1T-HfS<sub>2</sub> (P-3m1, No. 164) by PET-MAD-S 1.6+D3(BJ) (machine-learned potential) => volume 22.4 Å³/atom
wurtzite AlN, biaxially strained by -1% in the (0001) plane by GGA-PBEsol => volume 10.3 Å³/atom; vs measured: unstrained AlN (P63mc): volume 10.43 Å³/atom (diffraction)
orthorhombic ordered Ge<sub>0.25</sub>Si<sub>0.75</sub>O<sub>2</sub> (Cmmm, No. 65), biaxially strained by -0.5% in the (001) plane by MACE-MPA-0 (machine-learned potential) => volume 8.4 Å³/atom
Cd2FeClBr5 (P3m1), -2.25% biaxial strain in the (0001) plane by rVV10 => volume 26.5 Å³/atom
tetragonal ordered Hf<sub>0.5</sub>Ti<sub>0.5</sub>O<sub>2</sub> (I-4m2, No. 119) by SevenNet-0 (machine-learned potential) => volume 13.0 Å³/atom
NbSn3Se8 (P-6m2) by PBE+D3(BJ) => volume 23.4 Å³/atom
Te-I, uniaxially strained by +3% along [1-100] by SevenNet-l3i5+D3(BJ) (machine-learned potential) => volume 32.3 Å³/atom; vs measured: unstrained Te (P3121): volume 34.00 Å³/atom (diffraction)
LiF (Fm-3m) by GGA-PBE => volume 8.5 Å³/atom; vs measured: volume 8.17 Å³/atom (diffraction)
cubic CsPbF<sub>3</sub> (Pm-3m, No. 221) by GGA-PBE => volume 23.7 Å³/atom; vs measured: volume 22.12 Å³/atom (diffraction)
zinc-blende Si<sub>0.5</sub>Ge<sub>0.5</sub>, uniaxially strained by -2% along [111] by PET-OMAD-S (machine-learned potential) => volume 21.0 Å³/atom
monoclinic HfZr<sub>2</sub>N<sub>3</sub> (P2/m, No. 10), biaxially strained by -0.75% in the (001) plane by SevenNet-0 (machine-learned potential) => volume 12.0 Å³/atom
monoclinic Ta<sub>5</sub>TiC<sub>6</sub> (C2/m, No. 12), biaxially strained by -1.2% in the (001) plane by GGA-PBEsol => volume 10.6 Å³/atom
rhombohedral ordered Mg<sub>0.5</sub>Zn<sub>0.5</sub>O (R3m, No. 160), biaxially strained by -2.25% in the (10-10) plane by PET-OMAD-S (machine-learned potential) => volume 11.6 Å³/atom
fcc Pd by PET-OMAD-S (machine-learned potential) => volume 14.5 Å³/atom; vs measured: volume 14.75 Å³/atom (diffraction)
monoclinic TlNiO<sub>2</sub>F<sub>2</sub> (P2<sub>1</sub>/m, No. 11) by PBE+U => volume 12.3 Å³/atom
TaNb2N3 (Cmcm), Cmcm order with 44% unlike pairs by MACE-MPA-0 (machine-learned potential) => volume 10.9 Å³/atom
CdZn2O3 (P63mc) by r²SCAN => volume 13.2 Å³/atom
delta′-NbN by GGA-PBE => volume 10.7 Å³/atom; vs measured: volume 10.55 Å³/atom (diffraction)
cubic LiH (Fm-3m, No. 225), biaxially strained by -1% in the (001) plane by rev-vdW-DF2 => volume 7.9 Å³/atom; vs measured: unstrained LiH (Fm-3m): volume 8.45 Å³/atom (diffraction)
YRh3C (Pm-3m) by revPBE+U => volume 14.7 Å³/atom
rhombohedral HgZnSTe (R3m, No. 160) by Stillinger-Weber (force field) => volume 25.8 Å³/atom
orthorhombic Nb<sub>2</sub>Co<sub>2</sub>CuAg (Pmma, No. 51) by GGA-PBEsol => volume 13.8 Å³/atom
tetragonal NaAu<sub>2</sub>N (P4/mmm, No. 123) by DFT-LDA => volume 20.3 Å³/atom
monoclinic Ni<sub>3</sub>Cu<sub>5</sub> (P2/m, No. 10) by SevenNet-0 (machine-learned potential) => volume 11.4 Å³/atom